Computed values

PBEsol+SOC run on Ni2Ge (P6_3/mmc, hexagonal) finished: DOS within ~0.4 eV of EF = 0.568 states/eV per atom
HISS run on TaNi4Ga (C2/m, monoclinic), (010)-oriented surface, 11.7 Å film finished: theoretical energy gap = 0.00 eV
HSE06 run on Zr2CuZn6 (P-3m1, trigonal), (0001)-oriented surface, 11.0 Å film finished: theoretical energy gap = 0.00 eV
r2SCAN run on Pt3Cu4Al (R3m, rhombohedral), (11-20)-oriented surface, 5.4 Å film finished: work function Φ = 4.70 eV
HSE06 run on NbTi2Si2C5 (P3m1, trigonal), Ge dopant on a C site (next to 3 Si and 1 Ti), 1 in 15 finished: DOS within ~0.4 eV of EF = 0.245 states/eV per atom
r2SCAN+SOC run on BaSr2Zn (P4mm, tetragonal), (110)-oriented surface, 5.7 Å film finished: work function Φ = 2.58 eV
HSE06 run on In4GaP4As (Imm2, orthorhombic), (010)-oriented surface, 6.2 Å film (remark: doubtful: it includes the strain energy of another functional's geometry) finished: surface energy = 0.71 J/m²
GAM run on Ru2CoAl3 (P4/nmm, tetragonal), neutral antisite Al on the Ru sublattice (site 2 of 2), 24-atom cell finished: DOS within ~0.4 eV of EF = 0.436 states/eV per atom
r2SCAN run on Po2SO3 (Pn-3m, cubic) finished: average electron effective mass = 0.15 m₀
optB88-vdW run on Cd3Hg2Se2Te3 (Cm, monoclinic), Sb dopant on a Te site (next to 4 Cd), 1 in 9 finished: substitution energy E_sub = 1.61 eV
r2SCAN run on CaAgCuSi2 (I-4m2, tetragonal), (100)-oriented surface, 6.2 Å film finished: surface energy = 1.21 J/m²
r2SCAN run on Ti3AlC2 MAX phase, Li dopant on an Al site, 1 in 8 finished: substitution energy E_sub = 1.79 eV
HSE06 run on CrAl12 (Im-3, cubic), (001)-oriented surface, 11.2 Å film finished: work function Φ = 4.08 eV
r2SCAN run on Co2Ag2Cu3 (C2/m, monoclinic), (100)-oriented surface, 8.5 Å film (remark: doubtful: it includes the strain energy of another functional's geometry) finished: surface energy = 1.64 J/m²
PET-MAD-S 1.6 (machine-learned potential) run on Nb4ZnSnC2 (P-6m2, hexagonal) (remark: without LO-TO splitting) finished: highest-frequency Γ mode without LO–TO splitting = 585 cm^-1
r2SCAN+SOC run on Fe2NiAs (I4/mmm), (100) surface, 3.5 Å film finished: magnetic moment = 1.67 μB per atom
HSE06 run on Ga3AlBAs5 (Cm, monoclinic), (010)-oriented surface, 7.7 Å film finished: theoretical lowest direct bandgap = 1.531 eV
HSE06 run on IrSbAs (P2_1/c, monoclinic), (110)-oriented surface, 8.5 Å film finished: work function Φ = 4.74 eV
GW (G₀W₀@r2SCAN) run on In2Ga2SSe3 (P3m1, trigonal), neutral S interstitial, 48-atom cell finished: theoretical width of the largest electronic gap close to EF = 1.788 eV, theoretical E_LUMO − E_HOMO = 1.788 eV
HSE06 run on K3F2Br (Immm, orthorhombic), (010)-oriented surface, 13.1 Å film finished: theoretical lowest direct bandgap = 4.855 eV
PBEsol run on orthorhombic InS finished: unit-cell parameter a = 4.387 angstrom, b-axis length = 10.67 angstrom, length of lattice vector c = 3.949 angstrom, calculated density = 5.276 g/cc, average nearest-neighbor distance = 2.516 angstrom, average distance between In and its 4 nearest neighbours = 2.609 angstrom [observed: a = 4.451, b = 10.65, c = 3.946 Å (orthorhombic, single crystal, 275 K, single-crystal X-ray diffraction, on the paper's own axes), density = 5.18 g/cm³]
PBEsol run on Co3In2O8 (C2/m, monoclinic), (110)-oriented surface, 9.9 Å film finished: DOS within ~0.2 eV of EF = 0.546 states/eV per atom, degree of spin polarisation around EF = -69.72 %, highest spin moment of any atom = 1.633 Bohr magnetons
PBEsol run on L12 NbRu3, (311)-oriented surface, 3.5 Å film finished: work function Φ = 4.28 eV
r2SCAN run on L12 FePd3, Ir dopant on a Fe site, 1 in 8 finished: DOS within ~0.4 eV of EF = 0.784 states/eV per atom, degree of spin polarisation around EF = -49.24 %, highest spin moment of any atom = 3.610 Bohr magnetons
PBEsol run on Rb3Tl3Cl2Br4 (Cm) finished: average electron effective mass = 0.75 m₀
HSE06+D3(BJ) run on W2S3Te (C2/m, monoclinic), sheet, 1 layer (remark: doubtful) finished: ionization potential (IP) = 6.23 eV
r2SCAN run on Al3P2As (P3m1, trigonal), neutral interstitial H atom, 24-atom cell, from the pure elements finished: defect formation energy = 2.21 eV
PBEsol run on tetragonal zircon BiVO4 (I41/amd), P substituting for O, 1 in 24 (remark: doubtful) finished: theoretical width of the largest electronic gap close to EF = 1.066 eV
PBEsol run on MoCoNi (P3m1, trigonal), (11-20)-oriented surface, 3.9 Å film finished: surface energy = 2.52 J/m²
TASK run on Pb2Sn2Se2STe (Amm2, orthorhombic) finished: hole effective mass (harmonic mean over directions) = 0.167 m₀
PBEsol run on WP4 (C2/c, monoclinic), (001)-oriented surface, 10.9 Å film finished: work function Φ = 4.97 eV
r2SCAN run on Ru4RhNi (P3m1, trigonal), (11-20)-oriented surface, 4.0 Å film finished: surface energy = 3.08 J/m²